Simulation summary

Compound  Symmetry  System  Method  Result  experiment
VSnO2  No. 166  substitutional In on the Sn site (In_Sn), 1 out of 7  r²SCAN  unit-cell edge length a 3.068 angstrom; unit-cell parameter c 19.84 angstrom; average distance from the dopant site to its 2 nearest neighbors 2.337 angstrom; ΔV_atom/V_atom -0.258 %  -
Pt2Zn3Ge2  P63/mmc  Al substituting for Zn (9-fold site), 1 in 18  r²SCAN  unit-cell edge length a 4.208 angstrom; unit-cell parameter c 15.11 angstrom; average distance from the dopant site to its 9 nearest neighbors 2.650 angstrom; ΔV_atom/V_atom 0.092 %  -
Al5P4Sb  No. 8  substitutional Ga on the Al site (GaAl) (site 5 of 5), 1 out of 25  r²SCAN  unit-cell edge length a 13.15 angstrom; b lattice parameter 3.966 angstrom; unit-cell parameter c 9.721 angstrom; average distance from the dopant site to its 4 nearest neighbors 2.475 angstrom; ΔV_atom/V_atom -0.065 %  -
CaSn2Se3  No. 12  -  PBEsol  unit-cell edge length a 7.255 angstrom; b lattice parameter 12.67 angstrom; unit-cell parameter c 4.203 angstrom  -
Mg2Cd3Se5  I-4m2  As substituting for Se (site 1 of 3), 1 in 25  r²SCAN  unit-cell edge length a 4.277 angstrom; unit-cell parameter c 30.38 angstrom; average distance from the dopant site to its 4 nearest neighbors 2.593 angstrom; ΔV_atom/V_atom -0.015 %  -
Ta4Pt5Zn  No. 123  -  r²SCAN  unit-cell edge length a 2.821 angstrom; unit-cell parameter c 19.80 angstrom; calculated density 18.60 g/cc; average nearest-neighbor distance ⟨d_NN⟩ 2.780 angstrom; minimum atomic pair distance r_min 2.696 angstrom  -
D022 TaAl3  I4/mmm  Li substituting for Ta, 1 in 9  r²SCAN  unit-cell edge length a 3.841 angstrom; unit-cell parameter c 8.510 angstrom; average distance from the dopant site to its 12 nearest neighbors 2.822 angstrom; ΔV_atom/V_atom 0.347 %  -
In4GaP2As3  No. 1  -  r²SCAN  unit-cell edge length a 4.189 angstrom; b lattice parameter 5.926 angstrom; unit-cell parameter c 11.13 angstrom  -
B3InSb3As  No. 25  -  r²SCAN  unit-cell edge length a 3.790 angstrom; b lattice parameter 3.837 angstrom; unit-cell parameter c 11.28 angstrom; calculated density 5.947 g/cc; average nearest-neighbor distance ⟨d_NN⟩ 2.309 angstrom; mean bond length at the In site for 4-fold coordination 2.666 angstrom  -
NbSi2  No. 151  substitutional W on the Nb site (WNb), 1 out of 9  r²SCAN  unit-cell edge length a 4.780 angstrom; unit-cell parameter c 6.565 angstrom; average distance from the dopant site to its 10 nearest neighbors 2.679 angstrom; ΔV_atom/V_atom -1.018 %  -
PtCoGe  P3m1  -  PBEsol  unit-cell edge length a 4.039 angstrom; unit-cell parameter c 5.704 angstrom; calculated density 13.46 g/cc; average nearest-neighbor distance ⟨d_NN⟩ 2.404 angstrom; minimum atomic pair distance r_min 2.271 angstrom  -
tetragonal YC2  -  substitutional O on the C site (OC), 1 out of 16  r²SCAN  unit-cell edge length a 3.681 angstrom; unit-cell parameter c 6.180 angstrom; ΔV_atom/V_atom -0.001 %  -
Y2Pt4NiAl3  No. 115  -  r²SCAN  unit-cell edge length a 4.053 angstrom; unit-cell parameter c 10.80 angstrom  -
ZrReSe4  No. 2  -  r²SCAN+D3(BJ)  unit-cell edge length a 6.696 angstrom; b lattice parameter 6.947 angstrom; unit-cell parameter c 7.013 angstrom  -
In3AlN3P  P3m1  Sn substituting for In (next to 4 N), 1 in 12  r²SCAN  unit-cell edge length a 3.571 angstrom; unit-cell parameter c 11.90 angstrom; average distance from the dopant site to its 4 nearest neighbors 2.109 angstrom; ΔV_atom/V_atom 0.243 %  -
Heusler MnCo2Ge  -  substitutional Ir on the Mn site (IrMn), 1 out of 8  r²SCAN  unit-cell edge length a 5.725 angstrom; average distance from the dopant site to its 8 nearest neighbors 2.468 angstrom; ΔV_atom/V_atom 2.124 %  -
Hf2Ta3Ge4  P21/c  Zn substituting for Ge (next to 1 Ge, 4 Hf and 4 Ta), 1 in 16  r²SCAN  unit-cell edge length a 6.944 angstrom; b lattice parameter 6.940 angstrom; unit-cell parameter c 6.807 angstrom; average distance from the dopant site to its 9 nearest neighbors 2.751 angstrom; ΔV_atom/V_atom -0.165 %  -
Ga4Al3N7  No. 8  substitutional Zn on the Ga site (ZnGa) (site 4 of 4), 1 out of 8  r²SCAN  unit-cell edge length a 13.76 angstrom; b lattice parameter 3.133 angstrom; unit-cell parameter c 7.707 angstrom; average distance from the dopant site to its 4 nearest neighbors 2.004 angstrom; ΔV_atom/V_atom 0.369 %  -
SrRh2P2  No. 139  substitutional As on the P site (AsP), 1 out of 10  r²SCAN  unit-cell edge length a 3.938 angstrom; unit-cell parameter c 11.98 angstrom; average distance from the dopant site to its 4 nearest neighbors 2.495 angstrom; ΔV_atom/V_atom 0.762 %  -
InAl2P2As  No. 186  substitutional S on the As site (SAs), 1 out of 8  r²SCAN  unit-cell edge length a 3.992 angstrom; unit-cell parameter c 19.89 angstrom; average distance from the dopant site to its 4 nearest neighbors 2.546 angstrom; ΔV_atom/V_atom -0.402 %  -
Li2Co3NbO8  P63mc  V substituting for Co, 1 in 6  PBEsol  unit-cell edge length a 5.714 angstrom; unit-cell parameter c 9.331 angstrom; average distance from the dopant site to its 6 nearest neighbors 1.948 angstrom; ΔV_atom/V_atom 1.665 %  -
Pt3AgCu8  No. 47  substitutional Cd on the Cu site (CdCu) (site 4 of 5), 1 out of 32  r²SCAN  unit-cell edge length a 3.658 angstrom; b lattice parameter 3.778 angstrom; unit-cell parameter c 11.39 angstrom; average distance from the dopant site to its 12 nearest neighbors 2.693 angstrom; ΔV_atom/V_atom 1.244 %  -
MgYbGa4  No. 187  -  r²SCAN  unit-cell edge length a 4.355 angstrom; unit-cell parameter c 6.916 angstrom  -
Mg2Y6C  No. 12  -  PBEsol  unit-cell edge length a 12.03 angstrom; b lattice parameter 6.986 angstrom; unit-cell parameter c 6.967 angstrom; calculated density 4.129 g/cc; average nearest-neighbor distance ⟨d_NN⟩ 2.589 angstrom; lattice angle β of the conventional cell 125.3 deg  -
SnGeSeTe  No. 6  -  r²SCAN+rVV10  unit-cell edge length a 4.695 angstrom; b lattice parameter 4.111 angstrom; unit-cell parameter c 11.51 angstrom; calculated density 5.949 g/cc; average nearest-neighbor distance ⟨d_NN⟩ 2.703 angstrom; mean nearest-neighbour distance of Se 2.576 angstrom  -
Heusler Co2MnGa  Fm-3m  Lu substituting for Mn, 1 in 8  r²SCAN  unit-cell edge length a 5.730 angstrom; average distance from the dopant site to its 8 nearest neighbors 2.575 angstrom; ΔV_atom/V_atom 2.819 %  -
Ga2TeSe  -  freestanding sheet  HSE06  unit-cell edge length a 3.943 angstrom; b lattice parameter 6.794 angstrom; thickness between the outermost atoms 5.112 angstrom  -
Ca5Zn3  No. 69  -  r²SCAN  unit-cell edge length a 10.98 angstrom; b lattice parameter 10.99 angstrom; unit-cell parameter c 15.63 angstrom  -
TiS3  P21/m  -  r²SCAN+rVV10  unit-cell edge length a 4.995 angstrom; b lattice parameter 3.402 angstrom; unit-cell parameter c 8.819 angstrom  a = 4.968, b = 3.401, c = 8.81 Å (295 K, powder X-ray diffraction, on the paper's own axes)
NbNi2  No. 227  substitutional Hf on the Nb site (HfNb), 1 out of 8  PBEsol  unit-cell edge length a 6.720 angstrom; average distance from the dopant site to its 16 nearest neighbors 2.837 angstrom; ΔV_atom/V_atom 0.846 %  -
hexagonal Laves phase HfFe2  -  -  r²SCAN  unit-cell edge length a 4.983 angstrom; unit-cell parameter c 8.103 angstrom; calculated density 11.06 g/cc; average nearest-neighbor distance ⟨d_NN⟩ 2.620 angstrom; minimum atomic pair distance r_min 2.476 angstrom  a = 4.978, c = 8.137 Å (MgZn2 type (C14))
SrAu2Ga2Sn  -  slab cut parallel to the (11-20) plane, ~9 Å thick  PBEsol  unit-cell edge length a 7.511 angstrom; b lattice parameter 7.797 angstrom; average nearest-neighbor distance ⟨d_NN⟩ 2.737 angstrom; thickness between the outermost atoms 7.025 angstrom  -